DFT results

crystal; space group; measured; method; remark; V/N [Å3/atom]
V4Mo2MnFe; Pmm2; -; HSE12; -; 13
KInTe2; I4/mcm; volume 33.53 Å³/atom (diffraction); PBEsol; -; 33
Zn4Sn3SiP8; C2; -; HSE06; -; 22
triclinic Pb8SeSTe6; P-1; -; LDA; -; 30
triclinic AuSbS2; P-1; -; PBEsol; -; 25
orthorhombic InCu2Pd3; Cmmm; -; SevenNet-l3i5 (machine-learned potential); doubtful: it relaxed to a cell whose proportions differ from the given one's by over 8%; 15
hexagonal SnGe; P63/mmc; -; PBEsol; -; 29
tetragonal Pd2PtMg3; P4/mmm; -; SevenNet-l3i5 (machine-learned potential); -; 16
double perovskite ScSr2SbO6; P21/c; -; r²SCAN; -; 13
hexagonal BiMg5; P-62m; -; PBEsol; -; 24
tetragonal In2SbBi; I-42d; -; PBEsol; -; 36
tetragonal SrTe3; P-421m; -; PBEsol; -; 31